Within PBE+D3(BJ), trigonal ZrHfS2Se2 (space group P3m1) is found to have a cell length a of 3.671 Å, a lattice parameter c of 11.80 Å, a density of 5.931 g/cm^3 and an average nearest-neighbour interatomic distance of 2.589 Å.

Within Stillinger-Weber (force field), trigonal Zn3Cd3S5Se (space group P3m1) ([11-20] axis strained uniaxially by +2%) is found to have a cell volume per atom of 22.9 Å³/atom.

When TiBaO3 (tetragonal, P4mm) at ambient pressure is measured, the smallest direct gap is 3.13 eV (single crystal, 298 K, from k^2 extrapolation, optical absorption edge). Within GW (G₀W₀@PBE), orthorhombic TiBaO3 (space group Amm2) (at 5 GPa) is found to have a calculated minimum direct energy gap of 3.551 eV.

Within r²SCAN+D3(BJ), WZrS3Se (space group P3m1) is found to have a cell length a of 3.392 Å, a lattice parameter c of 12.45 Å, a density of 6.025 g/cm^3, an average nearest-neighbour interatomic distance of 2.509 Å, a shortest Se nearest-neighbour distance of 2.560 Å and a d_max from Se to its first coordination shell of 2.560 Å.

Within RPBE, SiC (space group P63/mmc) is found to have a density of states within about 0.2 eV of the Fermi energy of 0.122 states/eV per atom.

monoclinic Ga2Sc8InYN12 (space group C2/m) was studied in PET-OMat-S (machine-learned potential), where its formation energy per atom equals -1.39 eV atom⁻¹.

Within PET-MAD-S 1.6 (machine-learned potential), tetragonal SnAuCu (space group I4/mmm) is found to have a cell volume per atom of 18.2 Å³/atom.

Within PBEsol, tetragonal CaSrPBr (space group P4/mmm) is found to have a cell volume per atom of 27.5 Å³/atom.

L10 AgAu ([100] axis strained uniaxially by -3%) was studied in PBE, where its lattice parameter c equals 4.275 Å, its density equals 14.31 g/cm^3, its average nearest-neighbour interatomic distance equals 2.822 Å, its shortest Au nearest-neighbour distance equals 2.822 Å, its d_max from Au to its first coordination shell equals 2.951 Å and its ⟨ε⊥⟩ equals 1.157 %.

Within PBE, orthorhombic PdIrSi2 (space group Pmn21) (under biaxial strain of -3% in the (001) plane) is found to have a density of states within about 0.2 eV of the Fermi energy of 0.196 states/eV per atom, a strain-induced change in total energy of 28.55 meV/atom and an average in-plane stress (tensile positive) of -10.70 GPa.

tetragonal SnMgO2 (space group P4mm) was studied in MACE-MPA-0 (machine-learned potential) (remark: doubtful: it includes the strain energy of another functional's geometry), where its formation energy per atom equals -1.89 eV atom⁻¹.

tetragonal FeCu2Ca3O6 (space group P4/mmm) (under biaxial strain of +1% in the (001) plane) was studied in PET-OMat-S (machine-learned potential), where its strain-induced change in total energy equals 2.542 meV/atom and its average in-plane stress (tensile positive) equals 3.340 GPa.

Within PET-OMat-S (machine-learned potential), Zr4AlN3 (space group P63/mmc) (remark: without LO-TO splitting) is found to have a highest optical phonon frequency at Γ of 513 cm⁻¹.

In the lab, unstrained Sn4As3 (laitakarite type, R-3m) shows a = 4.09, c = 36.06 Å. Within PBEsol, rhombohedral Sn4As3 (space group R-3m) ([1-100] axis strained uniaxially by +3.6%) is found to have a cell length a of 4.184 Å, a lattice parameter c of 35.45 Å, a density of 6.646 g/cm^3, an average nearest-neighbour interatomic distance of 2.807 Å, a shortest Sn nearest-neighbour distance of 2.770 Å and a d_max from Sn to its first coordination shell of 3.045 Å.

trigonal AlGaInP3 (space group P3m1) was studied in PBE, where its effective mass of electrons equals 0.12 m0.

Within PBE, tetragonal Nb2ZrBa3O9 (space group P4/mmm) is found to have a density of states within about 0.4 eV of the Fermi energy of 0.178 states/eV per atom.

trigonal Al5InAs6 (space group P3m1) was studied in PBEsol (remark: doubtful), where its static dielectric constant ε0 equals 12.5.

In experiments on Fe3O4 (Fd-3m), the ordered moment is 3.82 μB (for Fe, A site, polarized neutron diffraction). Within vdW-DF-cx, magnetite (Fe3O4) (space group Fd-3m) (remark: not the ground state) is found to have a density of states within about 0.4 eV of the Fermi energy of 1.036 states/eV per atom, a spin polarization around the Fermi energy of -26.99 % and a largest single-site spin moment (m_max) of 3.858 μ_B.

Within PET-OMat-S+D3(BJ) (machine-learned potential), Ga3Al3As2PSb3 (space group P31c) is found to have a bulk elastic modulus of 61 GPa.

Within LDA, TiMoN2 (space group P-3m1) (+1.5% biaxial strain in the (0001) plane, other dimensions held) is found to have a mean Fermi velocity ⟨vF⟩ of 3.365 10⁵ m/s, a strain-induced change in total energy of 10.34 meV/atom and an average in-plane stress (tensile positive) of 11.17 GPa.

Experimentally, CO2 (Pa-3) has a volume of 14.82 Å³/atom (150 K, diffraction). hexagonal CO2 (space group P6222) was studied in PET-OMat-S (machine-learned potential), where its cell volume per atom equals 8.3 Å³/atom.

Within revPBE, trigonal MoNb2TiN4 (space group P3m1) (under biaxial strain of +1% in the (11-20) plane) is found to have a density of states within about 0.2 eV of the Fermi energy of 0.389 states/eV per atom.

Within r²SCAN+rVV10, hexagonal B2NP (space group P-6m2) (at 4.5 GPa) is found to have a hole effective mass (harmonic mean over directions) of 0.107 m0.

tetragonal Ni5PtMn2 (space group P4/mmm) was studied in PBEsol, where its density of states within about 0.2 eV of the Fermi energy equals 1.015 states/eV per atom, its spin polarization around the Fermi energy equals 10.10 % and its largest single-site spin moment (m_max) equals 3.172 μ_B.